{"formula": "rhombohedral TaNbCN", "sg": "No. 160", "xc": "LDA", "ΔEf [eV/atom]": -1.05}
{"formula": "Sb4P3I3", "sg": "Pm", "xc": "r2SCAN", "remark": "doubtful", "density of states within about 0.4 eV of the Fermi energy [states/eV per atom]": 0.219}
{"formula": "α-B", "sg": "R-3m", "case": "+0.75% uniaxial strain along [1-100]", "xc": "CHGNet 0.3.0 (machine-learned potential)", "mean atomic volume [Å^3/atom]": 7.3, "experimental value": "unstrained B (R-3m): volume 7.32 Å³/atom (diffraction)"}
{"formula": "trigonal ordered Na₀.₇₅Li₀.₂₅S", "sg": "No. 156", "xc": "LDA", "mean atomic volume [Å^3/atom]": 19.2}